Computed values

* LaFe2C2 (I4/mmm), +4.5% biaxial strain in the (001) plane: revTPSS average DOS within approximately ±0.2 eV of the Fermi level 0.533 states/eV per atom
* TiSiCSn (R3m): PBEsol net magnetic moment μ 0.13 Bohr magnetons per atom
* Ta2Mn3Si (R-3m): WC average DOS within approximately ±0.2 eV of the Fermi level 0.956 states/eV per atom, spin polarisation of the electronic states near the Fermi level 50.74 %, maximum local spin moment 0.990 μ_B
* Hf3SeS (Cmcm): r²SCAN atomic volume 20.7 Å³ per atom
* Mg4Si3GeN8 (P1), +1.2% uniaxial strain along [010]: PET-OMAD-S+D3(BJ) (machine-learned potential) E_strained − E_unstrained 1.059 meV/atom, stress along the uniaxial loading direction (positive for tension) 2.669 GPa
* ScHfV2P2 (I4mm): PBEsol average DOS within approximately ±0.2 eV of the Fermi level 0.388 states/eV per atom, Hill shear modulus 101.8 GPa, Hill Young's modulus EH 255.6 GPa, elastic stiffness coefficient c11 255.6 GPa, elastic stiffness coefficient c12 156.9 GPa, elastic stiffness coefficient c13 100.3 GPa
* ScSe (F-43m): SevenNet-0 (machine-learned potential) atomic volume 27.7 Å³ per atom; vs lab value: ScSe (Fm-3m): volume 20.09 Å³/atom (diffraction)
* Sc8In2AlGa (Imm2): r²SCAN average DOS within approximately ±0.4 eV of the Fermi level 1.066 states/eV per atom, Γ-point frequency of the computational cell's topmost phonon branch 279.1 cm-1, energy relative to the composition-weighted average of Sc4InAl and Sc4InGa in their P-6m2 forms -2.588 meV/atom